{"formula": "Cu3VO4", "sg": "C2/c", "xc": "hybrid DFT (HSE06)", "calculated minimum vertical gap between the valence and conduction bands [eV]": 1.58, "experiment": "Cu3VO4 (I-42m): optical gap = 1.17 eV (roughly, at an unstated temperature, by diffuse reflectance, on a powder)"}
{"formula": "potassium triniobate (KNb₃O₈)", "sg": "Cmcm, #63", "xc": "DFT (r2SCAN)", "ρ [g/cc]": 4.08, "energy above the convex hull of competing phases [meV/atom]": 4, "cohesive energy Ec [eV atom⁻¹]": 6.42}